First-principles data

1. SrLaAlO4 in I4mm: PET-OMat-S (machine-learned potential) volume 12.9 Å³ per atom
2. TiCu in P-6m2, at 7.5 GPa: EAM (force field) (remark: doubtful: it relaxed to a cell whose proportions differ from the given one's by over 8%) volume 14.1 Å³ per atom; vs lab value: TiCu (P4/mmm) at ambient pressure: volume = 14.08 Å³/atom (diffraction)